Simulation summary

crystal, space group, case, functional, result, experiment
pyrite-type SiN2, -, (001)-plane biaxial strain: -2.4%, DFT-PBEsol, cell volume per atom 7.0 Å³/atom, -
stannite Cu2HgSiTe4, I-42m, -, DFT (r2SCAN), "elastic tensor component C33 71.15 GPa; elastic tensor component C44 33.57 GPa; isotropic Poisson ratio (VRH) 0.304; longitudinal wave velocity of the polycrystalline aggregate 3.659 km/s; speed of sound (shear waves, polycrystal) 1.942 km/s; Debye temperature derived from elastic moduli 212.7 K", -
Li2H6PtO6, P-3, -1.5% biaxial strain in the (0001) plane, HSE06+D3, length of lattice vector a 5.231 Å; c 4.501 Å; crystallographic density D_x 4.841 g/cc; average distance from each atom to its closest neighbor 1.178 Å; shortest H–neighbor distance in the first coordination shell 0.972 Å; longest H bond length in the first coordination shell 0.972 Å, unstrained Li2H6PtO6 (P-3): a = 5.341 Å
LiSr2CuBi2, "P-6m2, no. 187", -, DFT (r2SCAN), heat of formation -0.81 eV per atom, -
KSr2InBr6, "R3, no. 146", -, rMS-RPBEl, cell volume per atom 42.6 Å³/atom, -
BeHgZn2S4, R3m, +1.5% uniaxial strain along [1-100], DD-RSH-CAM, "calculated direct gap E_g,dir 2.453 eV", -
BaSrSn2Te4, "P2/m, no. 10", -, DFT (r2SCAN), cell volume per atom 36.9 Å³/atom, -
Ti3Ru2Zn, "P4/mmm, no. 123", -, DFT (r2SCAN), cell volume per atom 14.7 Å³/atom, -
BaAuZn2Ga, "Imm2, no. 44", -, DFT (r2SCAN), cell volume per atom 22.4 Å³/atom, -
Ni2CuAl3, "Cmmm, no. 65", -, hybrid DFT (HSE06), "electronic density of states near the Fermi level (within about 0.2 eV) 0.209 states/eV per atom; G_Hill 75.71 GPa; polycrystalline Young's modulus (Hill) 195.2 GPa; isotropic Poisson ratio (VRH) 0.289; longitudinal wave velocity of the polycrystalline aggregate 6.549 km/s; speed of sound (shear waves, polycrystal) 3.568 km/s", -
SiGeO4, "Pnc2, no. 30", -, DFT (r2SCAN), calculated energy gap 4.28 eV, -
Cs5F4Cl, C2/m, -, DFT-PBEsol, wavenumber of the lowest-lying optical phonon at the Brillouin zone centre (negative if imaginary) 31.57 1/cm, -
In3AsS2Se4, "Cm, no. 8", -, BEEF-vdW, electron effective mass m* 0.30 m_e, -
Cu6In2N, "Fm-3m, no. 225", -, SG4, heat of formation 0.19 eV per atom, -
Al4P2AsSb, "Pmm2, no. 25", -, SCAN, direction-averaged hole mass m_h (harmonic mean) 0.361 m_e, -
GaAl2N3, I4/mmm, -2.4% biaxial strain in the (001) plane, PET-OMat-S (machine-learned potential), "average lattice thermal conductivity at 300 K 23.31 W/(m·K); lattice contribution to the thermal conductivity normal to the c axis at 300 K 26.27 W/(m·K); lattice thermal conductivity κ_L along c at 300 K 17.39 W/(m·K); mean phonon thermal conductivity κ_ph at 300 K, excluding phonon-isotope scattering 23.50 W/(m·K)", -